Calculated properties

1. 2H-carborundum (space group P6<sub>3</sub>mc), neutral silicon-on-carbon antisite (Si<sub>C</sub>), (0001) biaxial strain ε = -0.75%, 36-atom cell, C-rich limit: PBE (remark: doubtful: it includes the strain energy of another functional's geometry) E<sub>f</sub> 5.36 eV
2. alpha-elemental boron (space group R-3m), neutral lithium interstitial (Li<sub>i</sub>), 48-atom simulation cell, with respect to the elemental phases: SCAN (remark: doubtful: it includes the strain energy of another functional's geometry) E<sub>f</sub> 0.88 eV
3. LiMg<sub>7</sub> (space group P-6m2), neutral magnesium-site vacancy (V<sub>Mg</sub>) (site 2 of 3), (0001) biaxial strain ε = +0.5%, 48-atom cell, Li-rich limit: PET-OMat-S (machine-learned potential) E<sub>f</sub> 0.79 eV
4. Pt (space group R-3m), neutral Pt vacancy, under +2.4% of biaxial strain in the (111) plane, 27-atom cell, from the pure elements: PET-OMat-S (machine-learned potential) E<sub>f</sub> 0.76 eV; vs lab value: Pt (Fm-3m): vacancy formation energy = 1.35 eV (by positron annihilation)
5. GaAlO<sub>3</sub> (space group R-3), neutral aluminum-on-gallium antisite (Al<sub>Ga</sub>), 40-atom simulation cell, with respect to the elemental phases: PBEsol E<sub>f</sub> -2.90 eV
6. Sc<sub>2</sub>CO (space group P-6m2), neutral copper interstitial (Cu<sub>i</sub>), 32-atom simulation cell, with respect to the elemental phases: PBE E<sub>f</sub> 1.09 eV
7. GaAlP<sub>2</sub> (space group P-4m2), neutral phosphorus-on-aluminum antisite (P<sub>Al</sub>), 32-atom simulation cell, with respect to the elemental phases: MACE-MPA-0+D3(BJ) (machine-learned potential) E<sub>f</sub> 2.54 eV
8. AlB2-type TiB2 (space group P6/mmm), neutral O interstitial, 24-atom cell, B-rich: MS2 (remark: doubtful: it includes the strain energy of another functional's geometry) E<sub>f</sub> 2.46 eV
9. Cd2SSe (space group P-4m2), neutral Se vacancy, 32-atom cell, from the pure elements: PBE E<sub>f</sub> 2.64 eV
10. Pb5S4Se (space group C2/m), neutral S vacancy (site 2 of 2), 30-atom cell, from the pure elements: optB86b-vdW (remark: doubtful: it includes the strain energy of another functional's geometry) E<sub>f</sub> 2.27 eV
11. Pd4S (space group P-421c), neutral Pd-on-S antisite, 40-atom cell, Pd-rich: PET-OMAD-S (machine-learned potential) E<sub>f</sub> 1.76 eV
12. WMo3S2Se6 (space group Cm), neutral Mo vacancy (site 3 of 3), 24-atom cell, from the pure elements: PBE+D3(BJ) E<sub>f</sub> 5.14 eV
13. WMoS<sub>3</sub>Te (space group Imm2), neutral sulfur-on-tellurium antisite (S<sub>Te</sub>), 24-atom simulation cell, with respect to the elemental phases: PBEsol (remark: doubtful: it includes the strain energy of another functional's geometry) E<sub>f</sub> -1.52 eV
14. TiPtSi<sub>2</sub> (space group Pm), neutral platinum-on-titanium antisite (Pt<sub>Ti</sub>) (site 2 of 4), 32-atom simulation cell, with respect to the elemental phases: PBEsol E<sub>f</sub> -0.82 eV
15. GeSi<sub>7</sub> (space group I-42m), neutral germanium-site vacancy (V<sub>Ge</sub>), 32-atom cell, Ge-rich growth conditions: PBE E<sub>f</sub> 3.39 eV
16. Ti<sub>2</sub>Pt<sub>2</sub>GeSi (space group P-4m2), neutral platinum-on-germanium antisite (Pt<sub>Ge</sub>), -0.75% biaxial (001) strain, 48-atom supercell, elemental reference states: SevenNet-0 (machine-learned potential) E<sub>f</sub> 0.41 eV
17. Ag<sub>4</sub>Bi<sub>4</sub>Se<sub>7</sub>S (space group R3m), neutral silver self-interstitial (Ag<sub>i</sub>), 32-atom simulation cell, with respect to the elemental phases: PBEsol (remark: doubtful) E<sub>f</sub> 1.06 eV
18. AgAl (space group Pmmn), neutral silver-site vacancy (V<sub>Ag</sub>), (010) biaxial strain ε = -1.2%, 32-atom cell, Ag-rich limit: r²SCAN (remark: doubtful: it includes the strain energy of another functional's geometry) E<sub>f</sub> 0.81 eV
19. HfZrSi<sub>2</sub>O<sub>8</sub> (space group I-4m2), neutral silicon-site vacancy (V<sub>Si</sub>) (site 1 of 2), 36-atom simulation cell, with respect to the elemental phases: PBEsol (remark: doubtful: it includes the strain energy of another functional's geometry) E<sub>f</sub> 15.22 eV
20. Al<sub>5</sub>P<sub>4</sub>As (space group I-4), neutral aluminum-on-arsenic antisite (Al<sub>As</sub>), 40-atom simulation cell, with respect to the elemental phases: MACE-MPA-0+D3(BJ) (machine-learned potential) E<sub>f</sub> 2.98 eV
21. Sc<sub>7</sub>AlN<sub>8</sub> (space group C2/m), neutral scandium-site vacancy (V<sub>Sc</sub>) (site 1 of 4), 32-atom simulation cell, with respect to the elemental phases: PBEsol E<sub>f</sub> 9.69 eV
22. Sc<sub>2</sub>AlN<sub>3</sub> (space group Immm), neutral lithium interstitial (Li<sub>i</sub>), 30-atom simulation cell, with respect to the elemental phases: MS2 (remark: doubtful: it includes the strain energy of another functional's geometry) E<sub>f</sub> 2.49 eV
23. BiSbTe<sub>3</sub>, neutral antimony-on-tellurium antisite (Sb<sub>Te</sub>) (next to 3 Bi and 3 Sb) in a sheet, 20-atom simulation cell, with respect to the elemental phases: PBE (remark: doubtful: it includes the strain energy of another functional's geometry) E<sub>f</sub> 1.18 eV
24. W<sub>3</sub>MoSe<sub>4</sub>Te<sub>4</sub> (space group P3m1), neutral tellurium-site vacancy (V<sub>Te</sub>) (site 4 of 4), 36-atom simulation cell, with respect to the elemental phases: rev-vdW-DF2 E<sub>f</sub> 2.43 eV
25. HfZrTiN3 (space group P3m1), neutral Zr vacancy, 24-atom cell, from the pure elements: PET-OMat-S (machine-learned potential) E<sub>f</sub> 2.61 eV
26. HfTi<sub>3</sub>N<sub>4</sub> (space group R-3m), neutral titanium-site vacancy (V<sub>Ti</sub>) (site 2 of 2), 32-atom simulation cell, with respect to the elemental phases: PBEsol E<sub>f</sub> 3.98 eV
27. Na<sub>3</sub>Sc<sub>3</sub>Ag<sub>6</sub>As<sub>4</sub>P<sub>2</sub> (space group P321), neutral phosphorus-site vacancy (V<sub>P</sub>), 36-atom simulation cell, with respect to the elemental phases: PBE E<sub>f</sub> 2.61 eV
28. ZrNbN<sub>2</sub> (space group P-6m2), neutral nitrogen self-interstitial (N<sub>i</sub>), 36-atom simulation cell, with respect to the elemental phases: PBEsol E<sub>f</sub> 3.35 eV
29. germanium (space group P4<sub>3</sub>2<sub>1</sub>2), neutral copper interstitial (Cu<sub>i</sub>), 24-atom simulation cell, with respect to the elemental phases: PET-OMat-S (machine-learned potential) E<sub>f</sub> 0.53 eV
30. GeSc2Te4 (space group I-4m2), neutral Ge-on-Sc antisite (site 2 of 2), 35-atom cell, from the pure elements: r²SCAN E<sub>f</sub> 3.93 eV
31. Ca<sub>2</sub>CuAl<sub>7</sub> (space group P4mm), neutral calcium-site vacancy (V<sub>Ca</sub>) (next to 12 Al and 4 Cu), 40-atom simulation cell, with respect to the elemental phases: PBE+D4 (remark: doubtful: it includes the strain energy of another functional's geometry) E<sub>f</sub> 3.07 eV
32. Ge<sub>5</sub>C (space group P3m1), neutral hydrogen interstitial (H<sub>i</sub>), 24-atom cell, C-rich growth conditions: LDA (remark: doubtful: it includes the strain energy of another functional's geometry) E<sub>f</sub> -0.72 eV